Computed values

BC2As (Pmm2), -1% biaxial strain in the (100) plane by DFT (PBEsol) → mean atomic volume 9 A^3/atom
HfSnSe4 (Imma) by DFT (PBEsol) → mean atomic volume 26 A^3/atom
Ni2AuPtSi2 (P3m1), -0.5% biaxial strain in the (0001) plane by PET-OMAD-S (machine-learned potential) → mean atomic volume 14 A^3/atom
CuInO (C2/m) by DFT (PBEsol) → mean atomic volume 16 A^3/atom
ZnMg5O6 (C2/m), -1% biaxial strain in the (001) plane by DFT (PBE) → mean atomic volume 10 A^3/atom
GaScN2 (P-4m2) by DFT-LDA → mean atomic volume 13 A^3/atom
In2Ag (R3m), at 2 GPa by DFT (PBE) → mean atomic volume 23 A^3/atom; vs observed: In2Ag (I4/mcm) at ambient pressure: volume 22.17 Å³/atom (diffraction)
NbTa3N4 (Pmm2) by PET-OMat-S (machine-learned potential) → mean atomic volume 11 A^3/atom
Zn5HgSe6 (Pm), +1% biaxial strain in the (001) plane by SevenNet-l3i5 (machine-learned potential) → mean atomic volume 25 A^3/atom
Pb2SSe (Pmmn), at 1.5 GPa by rVV10 → mean atomic volume 28 A^3/atom
GaPb2SbO6 (P4/mmm) by DFT (PBE) → mean atomic volume 13 A^3/atom
CrTi2N3 (Immm) by DFT (PBEsol) → mean atomic volume 9 A^3/atom